First-principles data

| formula | symmetry | system | theory | remark | volume [Å3/atom] | experimental value |
|---|---|---|---|---|---|---|
| clinosafflorite (CoAs2) | - | uniaxial strain ε = -1% along [010] | PET-OMat-S (machine-learned potential) | - | 15.6 | unstrained CoAs2 (P21/c): volume 15.42 Å³/atom (diffraction) |
| trigonal Ga3 Hg3 I3 Se1 Te2 | P31m | - | DFT-LDA | - | 30.8 | - |
| Ti2Ge5C7 | R3m | +2.4% biaxial strain in the (0001) plane | DFT (PBEsol) | - | 12.7 | - |
| orthorhombic Cd1 In6 W3 Zn2 | Fmmm | - | DFT (PBEsol) | - | 18.1 | - |
| tetragonal Cl4 Cs2 F2 Ge1 | I4/mmm | +2% equibiaxial strain in (001) | SevenNet-l3i5 (machine-learned potential) | - | 30.6 | - |
| NbRuIrMo | Pmmm | - | SCAN | - | 15.0 | - |
| cubic Ag1 Al1 F6 In1 Tl1 | F-43m | - | r2SCAN meta-GGA | - | 15.3 | - |
| tetragonal Cu1 Ga2 Li1 Se4 | I-42m | - | PET-OMat-S (machine-learned potential) | - | 23.0 | - |
| monoclinic S2 Se1 Sn6 Te3 | C2/m | - | r2SCAN meta-GGA | - | 28.7 | - |
| monoclinic Br4 Cl2 Rb1 Sc1 Zn1 | C2 | - | r2SCAN meta-GGA | - | 32.7 | - |
| rhombohedral H1 Rb1 S1 | R3m | - | r2SCAN meta-GGA | - | 26.5 | - |
| tetragonal Ga1 Hf2 Zn1 | P4/mmm | - | r2SCAN meta-GGA | - | 17.8 | - |
| Zr2GeSiO8 | I-4 | - | N12 | - | 9.9 | - |
| monoclinic Ag2 Hg1 S3 Se1 Sn1 | Cm | uniaxial strain ε = -2% along [010] | r2SCAN meta-GGA | - | 25.3 | - |
| YSeF | Pnma | - | r2SCAN meta-GGA | doubtful | 21.9 | volume 21.28 Å³/atom (diffraction) |
| rhombohedral Bi1 Cs1 S2 | R-3m | - | DFT-LDA | - | 28.7 | - |